Simulation summary

C14H10N4O4 (P-1), -2.4% strain along [100], no Poisson relaxation / DFT-LDA / computed E_gap 2.3 eV
Ga2O3 (P6_3/mmc) / AM05 / volume per atom 10 Å³ per atom; vs expt.: Ga2O3 (C2/m): volume = 10.44 Å³/atom (273 K, diffraction)
PtHgF6 (R-3), +1.6% uniaxial strain along [0001] / HSE / computed direct band gap 3.670 eV / elastic strain energy 0.509 meV/atom / stress along the uniaxial loading direction (positive for tension) 0.420 GPa
Li2ZnGeSe4 (I-42m) / HSE / theoretical density 4.200 g cm⁻³ / ⟨d_NN⟩ 2.420 angstrom / lattice constant a 5.573 angstrom / unit-cell edge length c 11.91 angstrom / mean distance d_avg of the 4 nearest atoms from the Se site 2.471 angstrom; vs expt.: Li2ZnGeSe4 (monoclinic, Pc): density = 4.193 g/cm³ (calculated from X-ray cell)
KAsO3 (Immm) / r²SCAN / volume per atom 18 Å³ per atom; vs expt.: KAsO3 (P21/c): volume = 17.18 Å³/atom (100 K, diffraction)
Hg2Zn5S7 (I-4m2) / GGA-PBEsol / enthalpy of formation -0.6 eV/atom
PbSi7C2 (Cm) / r²SCAN / volume per atom 17 Å³ per atom
LaTiAl2O6 (P-3m1), cell parameters taken from LaLuAl2O6 / GGA-PBEsol / net magnetization 0.1 Bohr magnetons per atom